Computed values

Compound  Symmetry  Case  Functional  Remark  Result  observed
hexagonal CdS  -  -  PBE  -  a-axis lattice constant 4.203 Å; cell parameter along the c axis 6.840 Å; density 4.584 g/cm3; average nearest-neighbor distance 2.569 Å  a = 4.13, c = 6.69 Å (wurtzite), density 4.82 g/cm³ (greenockite, hexagonal)
HfO₂  P4₂/nmc  -1% equibiaxial strain in (001)  revPBE  -  calculated bandgap energy 4.92 eV  unstrained HfO2 (phase not stated): band gap 5.55 eV
ordered PbZr₀.₅Hf₀.₅O₃  R3m  -  PBEsol  -  calculated bandgap energy 2.97 eV  -
2H-SiC  P63mc  started as wurtzite  MEAM (force field)  -  E − E(P3m1) 3.53 meV per atom  -
Na₂PtC₂  P3̄m1  -  PBE  -  V/N 18.8 Å^3/atom  -
ordered Ta₀.₂₅Nb₀.₇₅N  R3̄m  at a pressure of 2 GPa  PBE  -  density of states within about 0.2 eV of the Fermi energy 0.454 states/eV per atom  -
Si₂CGe  P3m1  -  PBEsol  -  enthalpy of formation 0.32 eV/atom  -
MoSSe  P6̄m2  -  GW (G0W0 from LDA)  doubtful  calculated bandgap energy 1.02 eV  MoSSe (P3m1): band gap 1.96 eV (film, 1 layer, 13 K, scanning tunnelling spectroscopy)